Simulation summary

HSE06 gives selenium-site sulfur (S_Se) (next to 6 Sn) in triclinic Ag4Sn2Se5 (P-1, #2) (1-in-15 replacement) an electronic density of states near the Fermi level (within about 0.4 eV) of 0.411 states/eV per atom. HSE06 gives silicon-site nickel (Ni_Si) in tetragonal ThSiSe (I4/mmm, #139) (1-in-10 replacement) (remark: doubtful) an electronic density of states near the Fermi level (within about 0.4 eV) of 0.204 states/eV per atom. r2SCAN predicts that Nb substituting for Ta in M-type GdTaO4 (C2/c) (1 in 4) (remark: doubtful: it includes the strain energy of another functional's geometry) has a ΔE_sub of 0.44 eV. PBEsol predicts that arsenic-site germanium (Ge_As) in monoclinic AsNbO4 (P21, #4) (1-in-4 replacement) (remark: doubtful) has a calculated largest eigenvalue gap in the neighborhood of the Fermi level of 1.082 eV. r2SCAN+SOC gives the (001) surface of PdBiTe (P213) (6.6 Å film) (remark: doubtful: it includes the strain energy of another functional's geometry) a surface formation energy of 0.40 J/m². vdW-DF-cx gives lutetium-site cadmium (Cd_Lu) in thortveitite-type lutetium pyrosilicate (1-in-6 replacement) a calculated largest eigenvalue gap in the neighborhood of the Fermi level of 4.297 eV and a calculated E_gap (HOMO-LUMO) of 0.000 eV. Experimentally, undoped Lu2Si2O7 (C2/m) has an optical gap of 7.15 eV (10 K, exciton peak in synchrotron VUV luminescence excitation). PBEsol gives the (100) surface of Al5NP3As (Imm2) (3.8 Å film) a VBM depth below vacuum of 5.28 eV. r2SCAN gives neutral oxygen at an interstitial site (O_i) in triclinic Hf3Ta2NbC6 (P-1, #2) (24-atom supercell) a largest host-atom relaxation distance of 0.238 Å. r2SCAN gives monoclinic Hf3Ta3W2C8 (P2/m, #10) a calculated Eg of 0.00 eV. PBEsol predicts that a neutral bismuth monovacancy (V_Bi) in trigonal CaMg2PBi (P3m1, #156) (45-atom supercell) has a calculated largest eigenvalue gap in the neighborhood of the Fermi level of 0.799 eV and a calculated E_gap (HOMO-LUMO) of 0.000 eV. PET-MAD-S 1.6 (machine-learned potential) predicts that a neutral Ga vacancy (4-fold site) in YZn2Ga2 (P4/nmm) (30-atom cell, from the pure elements) has a formation energy E_f of 0.88 eV. r2SCAN predicts that a (010) slab of monoclinic MgCd3S2Te2 (Cm, #8) (film thickness 4.3 Å) has an E_vac − E_CBM of 3.28 eV. HSE06+D3(BJ) gives monoclinic Ga4TeSe3 (P21/m, #11) a calculated largest eigenvalue gap in the neighborhood of the Fermi level of 1.579 eV and a calculated E_gap (HOMO-LUMO) of 1.579 eV. HSE06 gives a neutral Sn vacancy (next to 6 Mg and 6 Sn) in MgSn2 (R32) (24-atom cell, Sn-rich) (remark: doubtful: it includes the strain energy of another functional's geometry) a formation energy E_f of 0.22 eV. HSE06 predicts that a (100) slab of tetragonal YMnGe (P4/nmm, #129) (film thickness 11.8 Å) (remark: doubtful) has a work function Φ of 3.64 eV. v2-sregTM gives palladium-site magnesium (Mg_Pd) in tetragonal PdNiGe (P4/nmm, #129) (1-in-8 replacement) an electronic density of states near the Fermi level (within about 0.4 eV) of 0.389 states/eV per atom.